First-principles data

YAgCa2 (space group P4mm, no. 99), on the lattice of Ca2MgY | HISS+SOC | D(E) averaged from about 0.2 eV below to about 0.2 eV above EF: 0.930 states/eV per atom | average vF: 3.285 10⁵ m/s
Ru3CuNi2Pt2 (space group Fmmm, no. 69), +2% biaxial strain in the (001) plane | DFT-LDA | D(E) averaged from about 0.2 eV below to about 0.2 eV above EF: 1.598 states/eV per atom
Ti2W3C2N3 (space group P-6m2) | r2SCAN meta-GGA | D(E) averaged from about 0.2 eV below to about 0.2 eV above EF: 0.517 states/eV per atom
Co2MnGe (space group Fm-3m, no. 225), +1.6% uniaxial strain along [111], other dimensions held | rev-vdW-DF2+SOC | D(E) averaged from about 0.2 eV below to about 0.2 eV above EF: 0.316 states/eV per atom | largest single-site spin moment (m_max): 3.017 μB | magnitude of the largest atomic orbital magnetic moment: 0.029 μB; vs experiment: unstrained Co2MnGe (Fm-3m): ordered moment = 3.25 μB (for Mn, XMCD)
ZrAuAg2 (space group I-4m2) | r2SCAN-L | D(E) averaged from about 0.2 eV below to about 0.2 eV above EF: 0.685 states/eV per atom | average vF: 3.979 10⁵ m/s
PbGe3 (space group R-3m) | DFT (PBEsol) | D(E) averaged from about 0.2 eV below to about 0.2 eV above EF: 0.147 states/eV per atom | shear modulus (VRH average): 25.87 GPa | E_VRH: 66.36 GPa | elastic modulus C11: 88.67 GPa | elastic modulus C12: 33.78 GPa | elastic modulus C13: 29.36 GPa
ordered ZnTe0.25Se0.75 (space group Pm-3m, no. 221) | SCAN | D(E) averaged from about 0.2 eV below to about 0.2 eV above EF: 0.343 states/eV per atom
NiCo3Si4 (space group R3, no. 146) | DFT (PBEsol) | D(E) averaged from about 0.2 eV below to about 0.2 eV above EF: 0.395 states/eV per atom
NiRu2Mo (space group P-6m2, no. 187), at 4.5 GPa | WC | D(E) averaged from about 0.2 eV below to about 0.2 eV above EF: 1.298 states/eV per atom | average vF: 3.131 10⁵ m/s
TiZrGe (space group P-62m, no. 189) | vdW-DF2 | D(E) averaged from about 0.2 eV below to about 0.2 eV above EF: 0.728 states/eV per atom
PtAu5 (space group Cmmm), -1.2% biaxial strain in the (100) plane | AM05 | D(E) averaged from about 0.2 eV below to about 0.2 eV above EF: 0.311 states/eV per atom
IrNbTaTi (space group F-43m, no. 216) | r2SCAN meta-GGA | D(E) averaged from about 0.2 eV below to about 0.2 eV above EF: 0.762 states/eV per atom | average vF: 3.619 10⁵ m/s